Crystal & Symmetry & Case & Method & Remark & Result & expt. \\
\hline
Ni4In3Al3 & P2/m & +2.4% uniaxial strain along [100] & PBE & - & longest distance from Ni to its first shell of neighbours 2.824 Å; mean transverse strain -0.581 % & - \\
rhombohedral gadolinium orthogallate (GdGaO$_3$) & R3c & - & SevenNet-0 (machine-learned potential) & - & shear modulus (Hill average) 62.90 GPa; Young's modulus (Hill average) 162.6 GPa; elastic constant C11 278.1 GPa; elastic constant C12 143.4 GPa; elastic constant C13 74.88 GPa; elastic constant C33 139.4 GPa & - \\
monoclinic Pt$_3$PdSi$_4$ & Pm & (010) biaxial strain, ε = +1.5% & LDA & - & longest distance from Pt to its first shell of neighbours 2.920 Å; strain normal to the (010) plane -1.912 % & - \\
hexagonal Sr$_3$BPO$_3$ & P6$_3$/mmc & in the Ba$_3$BPO$_3$ lattice & PBEsol & - & bulk modulus 31 GPa & - \\
orthorhombic SnMoS$_4$ & Imma & under 0.5 GPa pressure & WC & - & theoretical band gap 0.00 eV & - \\
zinc-blende indium nitride & - & (001) plane strained biaxially by -2.4%, remaining dimensions unchanged & PBEsol & without LO-TO splitting & highest zone-center phonon frequency 502 cm⁻¹ & InN (F-43m): highest zone-centre phonon 457 cm⁻¹ (film, Raman scattering) \\
Li3Ga & Fm-3m & - & PBE & without LO-TO splitting & highest zone-center phonon frequency 374 cm⁻¹ & - \\
rock-salt lead telluride & Fm$\bar{3}$m & - & PBEsol & - & theoretical band gap 0.75 eV & band gap 0.31 eV (cubic, 298 K) \\